DFT results

At the PBEsol level, Co4NiRuCu2 in P2/m, No. 10 shows an atomic volume of 11.1 Å^3/atom.
Experimentally, unstrained Na2SrV4O12 (P4/nbm) has a volume of 14.77 Å³/atom (diffraction). At the PBEsol level, Na2SrV4O12 in P4/nbm, No. 125 (ε_[110] = +3%, uniaxial) shows an atomic volume of 14.8 Å^3/atom.
At the SevenNet-l3i5+D3(BJ) (machine-learned potential) level, In2AlN3 in Immm, No. 71 shows an atomic volume of 11.3 Å^3/atom.
At the PET-OMat-S (machine-learned potential) level, CsPb2Br5 in I4/mcm shows an atomic volume of 37.3 Å^3/atom.
At the rVV10 level, AsP3 in Cm shows an atomic volume of 21.5 Å^3/atom.
According to PBEsol, Pb2ZrTiO6 in I4mm, No. 107 (+0.75% equibiaxial strain in (001)) has an atomic volume of 13.4 Å^3/atom.
At the PBEsol level, PtInAl in F-43m, No. 216 (+3.6% equibiaxial strain in (001)) shows an atomic volume of 20.0 Å^3/atom.
Experiment gives SiO2 (P3221) a volume of 12.56 Å³/atom (diffraction). According to LDA, α-quartz SiO2 has an atomic volume of 12.3 Å^3/atom.
According to PBE, CoNi2Cu in Cmmm, No. 65 has an atomic volume of 11.1 Å^3/atom.
According to LDA, AuGaO2 in P4/mmm, No. 123 has an atomic volume of 12.5 Å^3/atom.
Measurements on NaBeSb (P63/mmc) find a volume of 23.10 Å³/atom (diffraction). At the SevenNet-0+D3(BJ) (machine-learned potential) level, NaBeSb in P63/mmc shows an atomic volume of 22.0 Å^3/atom.
According to revPBE+D3(BJ), Ga2SeS in P-3m1, No. 164 has an atomic volume of 22.9 Å^3/atom.